DFT results

When SrCaSc4O8 in F-43m (+0.75% biaxial strain in the (110) plane) is calculated with rigid-ion Morse (force field), the volume per atom is 14.1 A^3/atom.

When Be3ZnSe4 in P-43m (+1.5% biaxial strain in the (110) plane) is calculated with GFN1-xTB (tight binding), the volume per atom is 19.1 A^3/atom.

We ran EAM (force field) on tetragonal Ni$_{2}$CoFe in P4/mmm, no. 123 and found that its volume per atom is 11.1 A^3/atom.

When rhombohedral BiTl$_{3}$Se$_{3}$ in R3m, no. 160 is calculated with DFT (LDA), the volume per atom is 28.6 A^3/atom.

We ran DFT-PBEsol on orthorhombic NbTaN$_{2}$ in Fmmm, no. 69 and found that its volume per atom is 12.5 A^3/atom.

When trigonal SnGe$_{2}$SeTe$_{2}$ in P3m1, no. 156 is calculated with rVV10, the volume per atom is 29.4 A^3/atom.

When Ti2V2C3N in Cmmm is calculated with hybrid DFT (HSE06), the volume per atom is 9.2 A^3/atom.

We ran rVV10 on HfVSnS6 in R3 and found that its volume per atom is 21.8 A^3/atom.

We ran DFT-PBEsol on rhombohedral HfSi$_{5}$C$_{6}$ in R3, no. 146 and found that its volume per atom is 11.1 A^3/atom.

When trigonal Zn$_{4}$BeMgTe$_{6}$ in P3m1, no. 156 is calculated with PBEsol+U, the volume per atom is 27.4 A^3/atom.

We ran optB88-vdW on rhombohedral TaLaCa$_{2}$O$_{6}$ in R$\bar{3}$, no. 148 (at 10 GPa) and found that its volume per atom is 13.6 A^3/atom.

We ran DFT-PBEsol on rhombohedral Al$_{2}$Zn$_{3}$S$_{5}$Se in R3, no. 146 (-0.5% biaxial strain in the (0001) plane) and found that its volume per atom is 20.6 A^3/atom.

We ran DFT-PBEsol on ceria (cerium(IV) oxide) in Fm$\bar{3}$m, no. 225 (-1.5% uniaxial strain along [001]) and found that its volume per atom is 13.0 A^3/atom. Measurements on unstrained CeO2 (Fm-3m) find a volume of 13.19 Å³/atom (295 K, diffraction).

When rhombohedral ZnPt$_{3}$Ca$_{2}$ in R$\bar{3}$m, no. 166 is calculated with DFT-PBEsol, the volume per atom is 18.0 A^3/atom.

When rhombohedral gadolinium(III) oxide in R$\bar{3}$c, no. 167 is calculated with hybrid DFT (HSE06), the volume per atom is 15.3 A^3/atom. When Gd2O3 (Ia-3) is measured, the volume is 15.70 Å³/atom (diffraction).

When tetragonal MoW$_{2}$B$_{2}$ in P4/mbm, no. 127 is calculated with DFT (r2SCAN), the volume per atom is 11.4 A^3/atom.

We ran DFT-PBEsol on scheelite-type zirconium orthogermanate (+3% biaxial strain in the (001) plane) and found that its volume per atom is 10.8 A^3/atom. In the lab, unstrained ZrGeO4 (I41/a) shows a volume of 10.41 Å³/atom (diffraction).

We ran DFT-PBEsol on monoclinic PdCaO$_{3}$ in C2/m, no. 12 and found that its volume per atom is 12.4 A^3/atom.

We ran DFT (r2SCAN) on half-Heusler HfCoBi in F-43m and found that its volume per atom is 19.3 A^3/atom.

We ran HSE12 on Rb4Li2BiSb in Amm2 (+1.5% uniaxial strain along [001]) and found that its volume per atom is 40.8 A^3/atom.

We ran DFT-PBEsol on cubic RuYNaH$_{6}$ in F$\bar{4}$3m, no. 216 and found that its volume per atom is 9.3 A^3/atom.

When monoclinic In$_{5}$N$_{2}$PAs$_{2}$ in Cm, no. 8 is calculated with DFT (r2SCAN), the volume per atom is 21.9 A^3/atom.

We ran MACE-MPA-0 (machine-learned potential) on Ca3Ag2Ga in P4/mmm and found that its volume per atom is 25.5 A^3/atom.

When tetragonal Sn$_{2}$Zn$_{4}$CdMg$_{5}$ in I4/mmm, no. 139 (+0.8% biaxial strain in the (001) plane) is calculated with hybrid DFT (HSE06), the volume per atom is 20.3 A^3/atom.